When Ba2TiO4 (P21/c) is measured, the volume is 17.61 Å³/atom (diffraction). When monoclinic barium orthotitanate is calculated with rev-vdW-DF2, the volume per atom is 17.6 Å³/atom.